Computed values

the study of adsorption in BEEF-vdW (on RPBE's structures) run on CaNiAs₂ (calcium nickel arsenide) (#63), (001) surface plane finished: BEEF-vdW error estimate for E_ads(H) = 0.09 eV, BEEF-vdW error estimate for E_ads(S) = 0.17 eV, spread of the difference between the H* and S* binding energies across the BEEF-vdW ensemble = 0.17 eV
DD-RSH-CAM with spin-orbit coupling run on chalcopyrite silver aluminum telluride finished: computed energy gap = 2.28 eV [measured: band gap 2.27 eV (chalcopyrite, direct)]
DFT-r2SCAN run on Li₂ZnGe₃ (lithium zinc germanide) (#156) finished: average energy of a set of vacancies = 0.31 eV
r²SCANh run on Cu₂GeTeS₂ (#9) finished: volume = 20.8 Å^3/atom
DFT-r2SCAN run on ReCo7Pd24 (Pm-3m) finished: ρ_calc = 11.42 g/cm3, signed distance to the hull of all other phases (positive above) = 39 meV/atom, cohesive energy E_c = 4.33 eV/atom, D(E_F) = 0.77 per eV per atom
r²SCAN+rVV10 run on intermetallic Ti₇Sn₄ (#166) finished: ρ_calc = 6.43 g/cm3, signed distance to the hull of all other phases (positive above) = 34 meV/atom, cohesive energy E_c = 4.78 eV/atom, D(E_F) = 0.53 per eV per atom
DFT-r2SCAN run on Zr₄Co₄Ge₇ (zirconium cobalt germanide) (#139) finished: ρ_calc = 8.11 g/cm3, signed distance to the hull of all other phases (positive above) = -1 meV/atom, cohesive energy E_c = 5.15 eV/atom, D(E_F) = 0.44 per eV per atom
r²SCAN+U run on Ca₂Nd₂FeNb₃O₁₄ (#13) finished: ρ_calc = 5.42 g/cm3, signed distance to the hull of all other phases (positive above) = 28 meV/atom
DFT-r2SCAN run on Ni5SiB (P4/nbm), (112) surface, no spin finished: vacuum work function = 4.77 eV
a hydrogen-like model (on r²SCAN's band mass) run on cubic SrTiO3 (Pm-3m), interstitial Al (remark: a hydrogen-like estimate) finished: donor transition level below the conduction band minimum = 0.00 eV, depth ΔE of the deepest defect level from the closer of E_c and E_v = 0.01 eV
DFT-r2SCAN run on perovskite Ti₃AlC, (100) surface plane finished: surface energy γ = 2.07 J/m²
DFT-r2SCAN run on Ni3Ir2 (R-3m), (01-18) surface finished: surface energy γ = 2.40 J/m²
DFT-PBEsol run on intermetallic YTi₂Ga₄ (#139) finished: B_0 = 106 GPa
GW (G₀W₀@r²SCAN) run on MgAgAs-type TiPtGe, start: r²SCAN finished: computed energy gap = 1.19 eV
DFT-HSE06 run on strontium metaniobate (#60) finished: computed energy gap = 5.37 eV [measured: SrNb2O6 (P21/c): band gap 4.18 eV (powder, UV-vis diffuse reflectance absorption edge)]
RPBE run on Ni₂Zn₃Ge (nickel zinc germanide) (#227), (100) surface plane (remark: on the Zn side of (100), next to Ni and Zn) finished: RPBE energy barrier for dissociative chemisorption of N₂(g) = 3.20 eV, RPBE dissociative adsorption energy of N₂ (adjacent fragments) = 2.17 eV, E_TS for N₂ dissociation in RPBE = 3.197 eV